Computed values

[PET-MAD-S 1.6 (machine-learned potential)] A15 Nb3Ge, neutral interstitial carbon (C_i), 32-atom cell, Nb-rich: energy of formation = 1.18 eV
[PBE] AlAs in Imm2, neutral As vacancy, under -1.6% of biaxial strain in the (110) plane, 32-atom cell (remark: doubtful: the moment doesn't fit the electron count, so bands are partly filled on this k-mesh): total spin moment ms of the cell = 0.789 μ_B, maximum site-projected spin moment = 0.066 μ_B
[HSEsol] zinc-blende InP(1 1 0) slab in No. 216, 6.3 Å film: computed band gap = 1.29 eV [experimental value: bulk InP (sphalerite, F-43m): band gap = 1.35 eV (at Γ)]
[PBE] TaNb2CN2(0 0 1) slab in No. 71, 18.9 Å film: γ_surf = 1.66 J/m2
[LDA] NiAs-type CrSb in P63/mmc, (11-20) surface, 7.9 Å film: computed band gap = 0.00 eV [experimental value: bulk CrSb (P63/mmc): band gap = 0 eV (a metal, no gap)]
[LDA] rhombohedral Bi in R-3m, (11-20) surface, 9.2 Å film (remark: doubtful: it includes the strain energy of another functional's geometry): γ_surf = 0.52 J/m2 [experimental value: Bi (phase not stated): mean surface energy = 0.55 J/m² (523 K, approximate value)]
[PBE] Hf2TiCN2(1 1 0) slab in No. 139, 8.9 Å film: density of states N(E) averaged over approximately EF ± 0.2 eV = 0.230 states/eV per atom
[WC] Ta2S5(0 1 0) slab in No. 59, 15.0 Å film: workfunction = 5.16 eV
[PBE] TiSiC2 in No. 160, antimony incorporated on the silicon sublattice (SbSi), under -1% of biaxial strain in the (0001) plane (on the ordered crystal's own axes), 1 in 16 (remark: doubtful: it includes the strain energy of another functional's geometry): substitution energy = 2.76 eV
[r²SCAN] BaPtSb in P-6m2, (11-20) surface, 4.6 Å film: computed band gap = 0.00 eV [experimental value: bulk BaPtSb (P-6m2): band gap = 0 eV (a metal, no gap)]
[HSEsol] SnSi2Ge3(0 1 0) slab in No. 44, 6.1 Å film, hydrogen-capped: computed smallest direct gap = 1.677 eV
[PBE] NaPSe2 in No. 12, neutral selenium-site vacancy (VSe) (5-fold site), 32-atom cell, from the pure elements: energy of formation = 1.70 eV
[PBEsol] ordered Sn1.5Ge1.5N4 in No. 174: volume = 14.2 A^3/atom
[HSE06] HfZrSiGeO8 in No. 119 (remark: doubtful: it includes the strain energy of another functional's geometry): alloy formation enthalpy from the I-4m2 parent compounds HfZrSi2O8 and HfZrGe2O8 = 7.555 meV atom⁻¹
[PBE+D3(BJ)] NbMoS2Se2 in No. 187: density of states N(E) averaged over approximately EF ± 0.4 eV = 0.398 states/eV per atom
[PBE] TiInO3 in No. 161: crystallographic density Dx = 5.925 g cm⁻³, mean nearest-neighbour (NN) spacing = 2.032 Å, a-axis length = 5.452 Å, unit-cell edge length c = 13.76 Å, mean bond length at the In site for 6-fold coordination = 2.313 Å, mean bond length at the Ti site for 6-fold coordination = 2.039 Å
[SevenNet-l3i5 (machine-learned potential)] beta-Si3N4, neutral interstitial oxygen (O_i), 28-atom cell, Si-rich: energy of formation = 1.84 eV
[PBEsol0] CdCl2-type CoCl2, two-dimensional (2D) nanosheet, 1 layer: conduction band minimum below the vacuum level = 3.80 eV
[r²SCAN] ZrTiSi2 in Pmn21, V substituting for Ti, 1 in 8 (remark: doubtful: it includes the strain energy of another functional's geometry): substitution energy = 0.98 eV
[PBEsol] Sn2SiGe3(0 1 0) slab in No. 8, 6.4 Å film, hydrogen-capped: ionization energy = 4.71 eV
[PBEsol] CoNiGeSi in Pmc21, (010) surface, 11.6 Å film: density of states N(E) averaged over approximately EF ± 0.2 eV = 0.357 states/eV per atom
[r²SCAN] ordered Hf0.25Zr0.75N in No. 221: transverse sound velocity vt of the polycrystalline aggregate = 4.288 km s⁻¹, Debye temperature (elastic) = 620.5 K
[PBEsol] ordered ZnSe0.25S0.75 in No. 215: computed widest gap in the density of states around EF = 1.792 eV, computed E_LUMO − E_HOMO = 1.792 eV
[PBEsol] ScAl3O6 in No. 164: a-axis length = 3.116 Å, unit-cell edge length c = 11.58 Å
[LDA] Heusler MnNi2Sb in No. 225, palladium incorporated on the nickel sublattice (PdNi), 1 in 16 (remark: doubtful: it includes the strain energy of another functional's geometry): substitution energy = -0.06 eV
[PBEsol] LaAgOS(1 0 0) slab in No. 129, 16.4 Å film: conduction band minimum below the vacuum level = 2.74 eV
[SCAN] TlGaPAs in R3m, (11-20) surface, 6.2 Å film: ionization energy = 5.21 eV
[r²SCAN] Co3Ni2Si10(0 0 1) slab in No. 12, 8.0 Å film: mean nearest-neighbour (NN) spacing = 2.288 Å, geometric slab thickness excluding atomic radii = 7.102 Å, minimum nearest-neighbour distance = 2.268 Å
[PBE] ordered W0.5Mo0.5O3 in No. 31, two-dimensional (2D) nanosheet, 2 layers: conduction band minimum below the vacuum level = 7.01 eV
[rVV10] GeBi2Te4 in No. 166, neutral native germanium interstitial (Ge_i), 28-atom cell, from the pure elements: energy of formation = 1.78 eV
[PBEsol] ordered CdS0.5Se0.5(11-20) slab in No. 156, 8.4 Å film: γ_surf = 0.33 J/m2
[PBE] HfSnSe4 in I41/a, (001) surface, 10.3 Å film: computed band gap = 0.00 eV